Compound & Space group & System & Theory & Volume [Å³ per atom] & expt. \\
\hline
V4Co2C & Fd-3m & - & GGA-PBE & 11.5 & - \\
NbNiAl2 & I-4m2 & (001) plane strained biaxially by -1.5% & GGA-PBEsol & 14.2 & - \\
CdZnIn4O8 & F-43m & - & SevenNet-0 (machine-learned potential) & 13.9 & - \\
B2 TaRu & - & - & GGA-PBE & 16.0 & volume 16.19 Å³/atom (diffraction) \\